Simulation summary

compound	symmetry	functional	result	measured
PbMn$_2$F$_8$	I$\bar{4}$2m	HSE06	calculated least direct gap 3.71 eV; calculated band gap with spin-orbit coupling 3.61 eV	-
ZnCl$_6$	P$\bar{1}$	HSE06	calculated least direct gap 3.65 eV; calculated band gap with spin-orbit coupling 3.48 eV	-
ZrRuAl	Cmcm	r²SCAN	interband ε2 (3 eV) 16; interband ε2 (5 eV) 9.8	-
Er$_2$Au$_2$Sn	P4$_2$/mnm	r²SCAN	states at the Fermi level 0.29 per eV per atom	-
Sr$_2$AgHfS$_5$	Cmc2$_1$	r²SCAN	bulk modulus 51 GPa	-
Ni$_4$Pd$_5$Pt$_2$	C2/m	r²SCAN	nearest neighbours (Ni–Ni) 2.55 Å; nearest neighbours (Ni–Pt) 2.56 Å; nearest neighbours (Ni–Pd) 2.59 Å	-
C15 CeNi$_2$	-	r²SCAN	permittivity at 633 nm (ε1) 9.7; permittivity at 633 nm (ε2) 36	-
Ti$_4$Mn$_3$Ga	P4/mmm	r²SCAN	electrons per atom (filled shells, Ti 3d) 2.9; band centre from the Fermi level (filled shells, Ti 3d) -1.81 eV; electrons per atom (filled shells, Mn 3d) 5.9; band centre from the Fermi level (filled shells, Mn 3d) -1.76 eV; electrons per atom (filled shells, Ga 4s) 1.2; band centre from the Fermi level (filled shells, Ga 4s) -7.02 eV	-
LiCoN	Pnma	r²SCAN	volume 10 Å³/atom	-
VPt$_7$	I4/mmm	r²SCAN	states at Fermi level with spin-orbit coupling 1.11 per eV per atom; cohesive energy with spin-orbit coupling 5.37 eV/atom	-
AlPTe$_4$	P$\bar{4}$2c	r2SCAN+rVV10	field gradient Vzz (Al) -1.01 ×10²¹ V/m²; field gradient's asymmetry (Al) 0.77; quadrupole coupling size (Al) 3.57 MHz; highest NQR line (Al) 0.979 MHz; field gradient Vzz (P) -0.51 ×10²¹ V/m²; field gradient's asymmetry (P) 0.02	-
ScZrN	P$\bar{6}$m2	r²SCAN	field gradient Vzz (Sc) -0.75 ×10²¹ V/m²; field gradient's asymmetry (Sc) 0.00; quadrupole coupling size (Sc) 4.01 MHz; highest NQR line (Sc) 0.859 MHz; field gradient Vzz (N) -0.14 ×10²¹ V/m²; field gradient's asymmetry (N) 0.00	-
Ba3Pd7Cu2	R-3m	r²SCAN	elastic constant (C11) 139 GPa; elastic constant (C12) 73.9 GPa; elastic constant (C13) 60.6 GPa; elastic constant (C33) 145 GPa; elastic constant (C44) 30.4 GPa; elastic constant (C14) 8.3 GPa	-
MgMn$_2$O$_4$ (magnesium manganite)	Cm	r2SCAN+U	shear modulus 64.3 GPa; Young's modulus 170 GPa; Poisson ratio 0.33; density 4.38 g/cm³; hydrostatic bulk modulus 163 GPa; universal anisotropy index 0.84	MgMn2O4 (tetragonal spinel, I41/amd): bulk modulus = 156 GPa (high-pressure synchrotron powder XRD)
SrAl3Ge3	R-3	r²SCAN	plasma frequency 2.79 eV; rms Fermi velocity 4.80 ×10⁵ m/s; resistivity times mean free path 34.5 ×10⁻¹⁶ Ω m²; lowest plasma frequency 2.03 eV; highest plasma frequency 3.10 eV; resistivity times mean free path along best axis 27.8 ×10⁻¹⁶ Ω m²	-
Ba(BF$_4$)$_3$	P6$_3$/m	r²SCAN	electrons per atom (filled shells, Ba 5p) 6.0; band centre from the Fermi level (filled shells, Ba 5p) -8.32 eV; electrons per atom (filled shells, B 2p) 0.8; band centre from the Fermi level (filled shells, B 2p) -4.17 eV; electrons per atom (filled shells, F 2p) 5.5; band centre from the Fermi level (filled shells, F 2p) -1.99 eV	-